PdNi3Si4 (Pm), +1% biaxial strain in the (001) plane by LDA => lattice constant a 5.259 angstrom, b lattice parameter 3.383 angstrom, unit-cell parameter c 5.584 angstrom, mass per unit volume 6.600 g/cc, average distance from each atom to its closest neighbor 2.286 angstrom, shortest Si nearest-neighbour distance 2.224 angstrom
CePd2Si2 (I4/mmm), -2.4% biaxial strain in the (001) plane, other dimensions held by PBEsol => density of states at the Fermi level 1.076 states/eV per atom, strain energy per atom 19.00 meV atom⁻¹, mean in-plane normal stress in the tension-positive convention -7.874 GPa
CdCu2O4Sn (C2/m, monoclinic) by revTPSS (remark: doubtful: it includes the strain energy of another functional's geometry) => E_form -1.0 eV/atom
S2W (R3m, rhombohedral) by GFN1-xTB (tight binding) => ΔE relative to 2H -1.11 meV atom⁻¹
O6PbTiY2 (R32, rhombohedral) by r2SCAN => computed Eg (direct) 1.833 eV
In2NP (P3m1, trigonal) by PBEsol => mass per unit volume 5.713 g/cc, average distance from each atom to its closest neighbor 2.293 angstrom, lattice constant a 3.831 angstrom, unit-cell parameter c 18.84 angstrom, average distance from the In site to its first coordination shell 2.346 angstrom
CoMnNi5Pt (Immm, orthorhombic) by PET-OMat-S (machine-learned potential) (remark: without LO-TO splitting) => maximum zone-center phonon frequency (no LO-TO splitting) 273 cm-1
sphalerite TeZn, under biaxial strain of +2% in the (111) plane, other dimensions fixed by GW (G₀W₀@PBE) => computed Eg (direct) 1.653 eV; vs experiment: unstrained TeZn (F-43m): band gap 2.26 eV (bulk)
MoSe4W, atomically thin sheet, -0.8% equibiaxial in-plane strain by PBE (remark: doubtful) => electron band mass 0.68 m0
GeHfO4 (Cmmm, orthorhombic) by r2SCAN => harmonic mean of the directional hole effective masses 1.718 m0
Ge3Mo2Si5W2 (Pm, monoclinic) by r2SCAN => lattice constant a 4.591 angstrom, b lattice parameter 4.599 angstrom, unit-cell parameter c 7.968 angstrom, mass per unit volume 9.058 g/cc, average distance from each atom to its closest neighbor 2.593 angstrom, cell angle beta (conventional cell) 90.13 degrees
N3NbTaZr (Imm2, orthorhombic), (001)-plane biaxial strain: +2.4% by r2SCAN => density of states within about 0.2 eV of the Fermi energy 0.404 states/eV per atom, mean in-plane normal stress in the tension-positive convention 10.71 GPa
InTaO3 (R32) by PBE => average volume per atom 15 Å3/atom
Ge2I3S2Sb (Cmcm, orthorhombic) by TASK (remark: doubtful) => harmonic mean of the directional hole effective masses 2.164 m0
Ga2SeS (P-6m2), at 1 GPa by HSEsol => computed Eg (direct) 1.925 eV
rock-salt BaS (Fm-3m), +1.5% biaxial strain in the (001) plane by SevenNet-l3i5 (machine-learned potential) => strain energy per atom 3.921 meV atom⁻¹, mean in-plane normal stress in the tension-positive convention 1.190 GPa
MnO4V2 (Fd-3m, cubic) by PBEsol (remark: not the ground state) => density of states within about 0.4 eV of the Fermi energy 0.797 states/eV per atom, DOS spin polarization near EF 68.71 %, maximum spin magnetic moment on a single atom 4.264 μB; vs experiment: ordered moment 4.2 μB (for Mn, roughly, at 5 K, by neutron diffraction, on a powder)
In2MgO6Zn2 (R3m, rhombohedral), (0001)-plane biaxial strain: +0.8% by TPSS => electron band mass 0.20 m0
IrO2 (P42/mnm, tetragonal), (110)-plane biaxial strain: +2% by PET-MAD-S 1.6 (machine-learned potential) => average volume per atom 11 Å3/atom; vs experiment: unstrained IrO2 (P42/mnm): volume 10.68 Å³/atom (diffraction)
3R-MoSe2 (R3m), -1.5% biaxial strain in the (0001) plane by rev-vdW-DF2 => electron band mass 0.56 m0; vs experiment: MoSe2 (P63/mmc): electron mass 0.8 m_e (monolayer)
AgZn3 (P-6m2, hexagonal), (0001)-plane biaxial strain: +1.2% by PBE => average volume per atom 16 Å3/atom
wurtzite AsIn, (11-20)-plane biaxial strain: +0.5% by PBEsol => softest optical mode frequency at q = 0 (negative if unstable) 37.48 cm-1
N2TiZr (P3m1, trigonal) by LDA => density of states within about 0.4 eV of the Fermi energy 0.366 states/eV per atom
HfS4Zr (I-4m2, tetragonal) by PET-OMat-S (machine-learned potential) => Voigt–Reuss–Hill shear modulus 30.05 GPa, Young's modulus (Voigt–Reuss–Hill average) 76.13 GPa, C11 187.9 GPa, C12 40.68 GPa, C13 31.00 GPa, C33 40.66 GPa